Calculated properties

Measurements on unstrained WS2 (P63/mmc) find a volume of 17.68 Å³/atom (diffraction). Calculations on WS2 (P63/mmc) (-2.4% biaxial strain in the (0001) plane) with optB86b-vdW yield a V/N of 17 A^3/atom.

When PbS (Fm-3m) is measured, the formation enthalpy is -100.4 kJ/mol (298 K). Calculations on galena (PbS) (Fm-3m) (started as rocksalt) with r²SCAN+rVV10 yield a formation energy per atom of -0.7 eV per atom.

With PBE, we obtain for Ga5AlAs6 (C222) ((001)-plane biaxial strain: -1%) a directionally averaged hole effective mass (harmonic mean) of 0.074 mₑ, a strain-induced change in total energy of 1.643 meV/atom and an average of the two in-plane principal stresses (tension taken as positive) of -1.097 GPa.

Calculations on GeHf2N4 (Pm) with PET-OMat-S (machine-learned potential) yield a minimum optical phonon frequency ω_min at the Γ point (imaginary modes negative) of 53.95 cm⁻¹.

Calculations on ordered AgCaSb0.5As0.5 (Pmm2) with PBE yield a volumetric mass density of 5.397 g/cm^3, a nearest-neighbor distance averaged over all atoms of 2.815 Å, a length of lattice vector a of 4.210 Å, a lattice parameter b of 4.554 Å, a unit-cell parameter c of 7.905 Å and an average nearest-neighbor distance at the 3-coordinate Ag site of 2.633 Å.

Experiment gives CuGaI4 (I-4) at ambient pressure a volume of 35.91 Å³/atom (diffraction). Calculations on CuGaI4 (P2/m) (at 1.5 gigapascals) with PBE+D3(BJ) yield a V/N of 29 A^3/atom.

Calculations on Sc2Ge2Te5 (P-3m1) (+1% biaxial strain in the (11-20) plane) with rev-vdW-DF2 yield a strain-induced change in total energy of 1.162 meV/atom and an average of the two in-plane principal stresses (tension taken as positive) of 0.683 GPa.

With PET-OMAD-S+D3(BJ) (machine-learned potential), we obtain for WSSe (Cm) (uniaxial strain ε = -1.5% along [010]) a strain-induced change in total energy of 3.033 meV/atom and a σ_uniaxial (tensile > 0) of -3.562 GPa.

Calculations on β-Ge3N4 (P6_3/m) (under biaxial strain of -1.5% in the (0001) plane, other dimensions fixed) with PBE yield a nearest-neighbor distance averaged over all atoms of 1.842 Å, a distance from nitrogen to the closest atom in its first coordination shell of 1.837 Å and a first-shell N bond distance (max.) of 1.852 Å.

Calculations on κ-Hf9W4S with PBEsol yield a V/N of 19 A^3/atom.

Calculations on ordered GeS1.5Se0.5 (P3m1) with r²SCAN+rVV10 yield a DOS within ~0.2 eV of EF of 0.102 states/eV per atom.

Calculations on HfZrVN3 (P-3m1) (P-3m1 configuration, 33% heteroatomic pairs) with PBE yield a V/N of 11 A^3/atom.

Calculations on ordered In0.25Ga0.75As (P3m1) with PBE yield a V/N of 25 A^3/atom.

With PBEsol, we obtain for NiAs-type PtPb (under biaxial strain of +1% in the (10-10) plane, other dimensions fixed) a DOS within ~0.2 eV of EF of 0.503 states/eV per atom, an average band velocity magnitude at EF of 7.695 10⁵ m/s, a strain-induced change in total energy of 2.816 meV/atom and an average of the two in-plane principal stresses (tension taken as positive) of 2.482 GPa.

With SevenNet-l3i5 (machine-learned potential), we obtain for Hf3GeO8 (Pmm2) a formation energy per atom of -2.9 eV per atom.

In the lab, unstrained MoS2 (P63/mmc) shows a highest zone-centre phonon of 470 cm⁻¹ (300 K, infrared reflectivity). Calculations on 3R-MoS2 (R3m) (uniaxial strain ε = +1.2% along [11-20]) with PET-OMat-S+D3(BJ) (machine-learned potential) (remark: without LO-TO splitting) yield a highest optical phonon frequency at Γ of 450 cm⁻¹.

With r2SCAN, we obtain for ordered Ba3Si0.5Ge0.5O5 (I-42m) ((110)-plane biaxial strain: +1%) a strain-induced change in total energy of 1.217 meV/atom and an average of the two in-plane principal stresses (tension taken as positive) of 1.335 GPa.

Calculations on YAlSi2O7 (C2) with PBEsol yield a formation energy per atom of -3.1 eV per atom.

Calculations on W2MoO9 (Cmmm) (at 7.5 gigapascals) with PET-OMAD-S (machine-learned potential) yield a V/N of 14 A^3/atom.

With PBEsol, we obtain for NaLaMn2O6 (P4/mmm) (spins alternating (001) planes) a volumetric mass density of 5.786 g/cm^3 and a nearest-neighbor distance averaged over all atoms of 2.007 Å.

Calculations on ordered ZnSe0.2Te0.8 (Imm2) (under biaxial strain of +2.25% in the (001) plane, other dimensions fixed) with PBEsol yield a strain-induced change in total energy of 8.320 meV/atom and an average of the two in-plane principal stresses (tension taken as positive) of 2.396 GPa.

With PBE, we obtain for AgCd2CCl (Imma) (Ima2-type ordering) a directionally averaged hole effective mass (harmonic mean) of 1.161 mₑ, a VRH shear modulus G of 22.48 GPa, a VRH Young's modulus of 60.81 GPa, a highest zone-center phonon frequency of the computed cell of 482.4 cm⁻¹, a ΔE relative to the P4mm configuration of -6.087 meV/atom and a Voigt-Reuss-Hill Poisson ratio ν_VRH of 0.353.

With PBEsol, we obtain for Sn2Si3CGe4 (R3m) a length of lattice vector a of 3.907 Å, a unit-cell parameter c of 48.87 Å, a volumetric mass density of 4.813 g/cm^3 and a nearest-neighbor distance averaged over all atoms of 2.308 Å.

With PBE, we obtain for Ba3ZrTi2O9 (P4/mmm) (sheared by +4.5% between the [100] and [001] axes) an effective mass of electrons of 0.62 mₑ.

With PBE, we obtain for CaPd2PAs (P4mm) (on the lattice of SrPd2PAs) a nearest-neighbor distance averaged over all atoms of 2.635 Å and an average nearest-neighbor distance at the 16-coordinate Ca site of 3.352 Å.

Calculations on ordered AlAs0.5P0.5 (P3m1) with SevenNet-0 (machine-learned potential) (remark: without LO-TO splitting) yield a highest optical phonon frequency at Γ of 379 cm⁻¹.

With PBE, we obtain for LiPd4HgAl2 (R-3m) (remark: doubtful: it includes the strain energy of another functional's geometry) a formation energy per atom of -0.6 eV per atom.

Experiment gives unstrained Ta5Ge3 (α, I4/mcm) a band gap of 0 eV (metallic, no gap). With PBE, we obtain for Ta5Ge3 (I4/mcm) ((001)-plane biaxial strain: +0.5%) a calculated Eg of 0.0 eV.

Calculations on rock salt TaC with r2SCAN yield a DOS within ~0.2 eV of EF of 0.305 states/eV per atom and an average band velocity magnitude at EF of 9.956 10⁵ m/s.

Calculations on TaWMo2P4 (Pmm2) with MACE-MPA-0 (machine-learned potential) yield a formation energy per atom of -0.6 eV per atom.

Calculations on BaSrRu2O6 (Amm2) (+1.5% biaxial strain in the (100) plane) with PBE yield a calculated Eg of 0.0 eV.

Calculations on ZnIn2GeO6 (P-6m2) with PBEsol+D3(BJ) yield a V/N of 12 A^3/atom.